When Ru5Rh (Cm) (pH: 0) is calculated with a Pourbaix diagram (r²SCAN, with tabulated energies of ions and oxides), the Pourbaix decomposition energy at pH 0 and 0.34 V is 0.01 eV per atom, the atomic fraction lost to dissolution or gas evolution at pH 0 and 0.34 V (excluding O and H) is 0.00 % and the volume ratio of oxygen-containing solid products to the parent phase at pH 0 and 0.34 V is 0.0.